## BaHfSi3O9 [P-6c2, hexagonal]
DFT (r2SCAN) results
unit cell dimension a: 6.763 Å
c-axis length: 10.01 Å
density: 4.556 g cm⁻³
average distance from each atom to its closest neighbor: 1.733 Å
min. Ba–1NN distance: 2.778 Å
distance from barium to the furthest atom in its first coordination sphere: 2.778 Å
experimental value: a = 6.773, c = 10.005 Å (diffraction)

## Zr3Ag [Pm-3m, cubic], -1.5% biaxial strain in the (001) plane, other dimensions held
DFT (PBEsol) results
average distance from each atom to its closest neighbor: 3.026 Å
min. Ag–1NN distance: 3.026 Å
distance from silver to the furthest atom in its first coordination sphere: 3.049 Å

## In2SSe2 [P-3m1, trigonal], -1% biaxial strain in the (0001) plane
PBE+D3(BJ) results
calculated E_g: 0.0 eV

## NiTi2 [Fm-3m]
SevenNet-0 (machine-learned potential) results
volume per atom: 17 A^3/atom
experimental value: NiTi2 (Fd-3m): volume 15.11 Å³/atom (diffraction)

## BaYMn2O5 [P4/mmm, tetragonal], spins alternating (001) planes
DFT (LDA) results
average DOS within approximately ±0.2 eV of the Fermi level: 0.148 states/eV per atom
max. atomic spin moment m_s: 3.612 μB
experimental value: BaYMn2O5 (P4/nmm): ordered moment 3.91 μB (for Mn, powder neutron diffraction)

## Ti3TaSi8 [Cm, monoclinic], +2.4% uniaxial strain along [010]
AM05 results
average DOS within approximately ±0.4 eV of the Fermi level: 0.334 states/eV per atom

## PtSb [F-43m]
LAK results
average DOS within approximately ±0.2 eV of the Fermi level: 0.701 states/eV per atom
average v_F: 7.944 10⁵ m/s
ΔE relative to P63/mmc: 45.51 meV atom⁻¹

## Li2GeCrS6 [R3, rhombohedral]
DFT (PBEsol) results
remark: doubtful
average DOS within approximately ±0.2 eV of the Fermi level: 0.224 states/eV per atom

## WRe2S3Se3, sheet, +2% biaxial strain in its plane
DFT (r2SCAN) results
remark: doubtful
ionization energy: 4.8 eV

## CaBe2CS [P3m1], +3.6% biaxial strain in the (0001) plane
DFT (PBE) results
E_strained − E_unstrained: 20.92 meV atom⁻¹
mean biaxial stress (tension positive): 6.773 GPa

## TaTeSe, sheet, +2.4% uniaxial strain in its plane, at right angles to a shortest lattice vector, other dimensions held
DFT (r2SCAN) results
average DOS within approximately ±0.2 eV of the Fermi level: 0.852 states/eV per atom
E_strained − E_unstrained: 5.675 meV atom⁻¹
σ_2D (uniaxial, tensile positive): 2.123 N/m

## CuZn4As3 [P-6m2, hexagonal]
PET-OMat-S (machine-learned potential) results
formation energy per atom: 0.1 eV atom⁻¹

## Al3As2Sb [P3m1], +1% biaxial strain in the (10-10) plane
r2SCAN+rVV10 results
conduction-band effective mass: 0.34 m0

## Li4RuIrO6 [C2, monoclinic]
DFT (PBEsol) results
magnetization M: 0.2 Bohr magnetons per atom

## NiAgSi4 [P4/mmm], -3% biaxial strain in the (001) plane
DFT (PBEsol) results
volume per atom: 15 A^3/atom

## ordered ZnS0.5Se0.5 [Pmn2_1, orthorhombic], +0.8% biaxial strain in the (010) plane
PET-OMAD-S (machine-learned potential) results
volume per atom: 21 A^3/atom

## WMoS2Te2, sheet, +2% biaxial strain in its plane
DFT (PBEsol) results
remark: doubtful
ionization energy: 5.1 eV

## palladium metaarsenate (PdAs2O6) [P-31m, trigonal]
DFT (PBE) results
volume per atom: 11 A^3/atom

## YAlN2 [P3m1, trigonal]
PET-OMat-S+D3(BJ) (machine-learned potential) results
volume per atom: 14 A^3/atom

## wurtzite gallium phosphide
DFT (PBEsol) results
lowest zone-center optical phonon frequency (negative if imaginary): 74.58 cm-1

## Fe3Co2Pt [P-3m1, trigonal]
DFT (PBEsol) results
density: 11.08 g cm⁻³
average distance from each atom to its closest neighbor: 2.444 Å
unit cell dimension a: 4.059 Å
c-axis length: 5.046 Å
mean Pt-site bond distance (CN = 14): 2.675 Å

## Cr3Pt [P63/mmc]
DFT (PBEsol) results
formation energy per atom: 0.0 eV atom⁻¹

## germanium selenide (GeSe), sheet, -1% biaxial strain in its plane
DFT (PBE) results
conduction band minimum below the vacuum level: 3.4 eV

## CdMnTe2 [P4/mmm, tetragonal]
SevenNet-l3i5 (machine-learned potential) results
remark: not the ground state
formation energy per atom: -0.2 eV atom⁻¹